Simulation summary

compound, space group, system, functional, remark, result, expt.
CHfLi4O6, C2, external pressure of 16 GPa, DFT (r2SCAN), -, lattice parameter a 9.033 Å; unit cell dimension b 5.370 Å; unit-cell edge length c 5.334 Å; density 4.869 g/cm3; average nearest-neighbour interatomic distance 1.636 Å; average nearest-neighbor distance at the 5-coordinate Hf site 1.998 Å, -
GaAs, P63/mmc, -, DFT (PBEsol), -, lattice parameter a 3.707 Å; unit-cell edge length c 6.361 Å; density 6.347 g/cm3; average nearest-neighbour interatomic distance 2.666 Å; shortest bond length from As to its first coordination sphere 2.666 Å; longest center-to-vertex distance in the As coordination polyhedron 2.666 Å, "GaAs (cubic, F-43m): density = 5.32 g/cm³ (298 K)"
wurtzite CdS, P63mc, +3% biaxial strain in the (0001) plane, DFT (PBE), -, lattice parameter a 4.326 Å; unit-cell edge length c 6.651 Å; density 4.452 g/cm3; average nearest-neighbour interatomic distance 2.585 Å; shortest bond length from Cd to its first coordination sphere 2.585 Å; longest center-to-vertex distance in the Cd coordination polyhedron 2.605 Å, "unstrained CdS (P63mc): a = 4.136, c = 6.714 Å, density = 4.87 g/cm³"
IrRu5, R32, uniaxial strain ∥ [11-20]: -3%, DFT (r2SCAN), -, lattice parameter a 4.699 Å; unit-cell edge length c 12.93 Å; density 14.35 g/cm3; average nearest-neighbour interatomic distance 2.645 Å; shortest bond length from Ru to its first coordination sphere 2.642 Å; longest center-to-vertex distance in the Ru coordination polyhedron 2.744 Å, -
Gd2In8Pt, P4/mmm, -, PBE+U, -, lattice parameter a 4.723 Å; unit-cell edge length c 12.19 Å, -
Cu5In3O4, C2/m, external pressure of 5 GPa, DFT (PBE), -, lattice parameter a 8.493 Å; unit cell dimension b 5.909 Å; unit-cell edge length c 7.326 Å; density 6.574 g/cm3; average nearest-neighbour interatomic distance 1.982 Å; shortest bond length from Cu to its first coordination sphere 1.848 Å, -
Si3C2Ge, P3m1, at 4.5 GPa, rev-vdW-DF2, -, lattice parameter a 3.000 Å; unit-cell edge length c 20.39 Å; density 3.781 g/cm3; average nearest-neighbour interatomic distance 1.962 Å; shortest bond length from Ge to its first coordination sphere 2.468 Å; longest center-to-vertex distance in the Ge coordination polyhedron 2.508 Å, -
TaNbC2, R-3m, -, DFT (r2SCAN), -, lattice parameter a 3.164 Å; unit-cell edge length c 31.00 Å; density 11.04 g/cm3; average nearest-neighbour interatomic distance 2.230 Å, -
triphylite (FeLiO4P), -, -, DFT (PBEsol), not the ground state, lattice parameter a 10.23 Å; unit cell dimension b 5.965 Å; unit-cell edge length c 4.680 Å; density 3.669 g/cm3; average nearest-neighbour interatomic distance 1.695 Å; minimum nearest-neighbour distance for Fe 2.034 Å, "a = 10.343, b = 6.018, c = 4.701 Å (olivine (triphylite), 300 K, Pnma setting, powder XRD, on the paper's own axes), density = 3.58 g/cm³ (triphylite)"
ZrTaSnSe6, P3m1, -, r2SCAN+D3(BJ), -, lattice parameter a 3.702 Å; unit-cell edge length c 18.61 Å; density 6.501 g/cm3; average nearest-neighbour interatomic distance 2.662 Å; shortest bond length from Ta to its first coordination sphere 2.634 Å; longest center-to-vertex distance in the Ta coordination polyhedron 2.635 Å, -
AuGe3La2Si3, Amm2, external pressure of 4 GPa, DFT (PBEsol), -, lattice parameter a 4.096 Å; unit cell dimension b 3.992 Å; unit-cell edge length c 22.16 Å; density 7.119 g/cm3; average nearest-neighbour interatomic distance 2.550 Å; shortest bond length from Si to its first coordination sphere 2.370 Å, -
KCrO2, C2/m, +1% biaxial strain in the (100) plane, DFT (PBEsol), -, lattice parameter a 5.178 Å; unit cell dimension b 3.080 Å; unit-cell edge length c 6.215 Å; density 4.321 g/cm3; average nearest-neighbour interatomic distance 2.169 Å; shortest bond length from O to its first coordination sphere 2.021 Å, -